First-principles data

- BRh6Sc2 in Fm-3m, No. 225: DFT (LDA) volume 13.5 Å^3/atom
- cristobalite-type GeO2 in P4_12_12, No. 92, biaxially strained by +1% in the (110) plane: r2SCAN+D3(BJ)-ATM volume 14.5 Å^3/atom; vs observed: unstrained GeO2 (P42/mnm): volume 9.20 Å³/atom (diffraction)
- AlAs3Ga2InSb in Amm2, No. 38, biaxially strained by +4.5% in the (001) plane: DFT (r2SCAN) volume 26.9 Å^3/atom
- NiTi in P21/m, -2% uniaxial strain along [100]: DFT-PBEsol volume 13.2 Å^3/atom; vs observed: unstrained NiTi (P21/m): volume 13.64 Å³/atom (diffraction)
- HfSSe3Sn in Cm, No. 8: r2SCAN+D3(BJ) volume 25.1 Å^3/atom
- HfV3Ga2N2 in P3m1: DFT (r2SCAN) volume 12.5 Å^3/atom
- AuCs5OSSe in P4mm, No. 99: DFT (r2SCAN) volume 44.0 Å^3/atom
- CuGa3P2Te2 in P-4m2, No. 115: MS2 volume 23.1 Å^3/atom
- BeGeNa2S2Se2 in C2, No. 5: DFT (LDA) volume 21.0 Å^3/atom
- GeHg3S4 in P1, No. 1: HSE06+D3(BJ) volume 22.8 Å^3/atom
- GeNb2 in P4/nmm, No. 129: DFT (r2SCAN) volume 17.2 Å^3/atom
- Ba2ILiO6 in Fm-3m, No. 225: hybrid DFT (HSE06) volume 13.7 Å^3/atom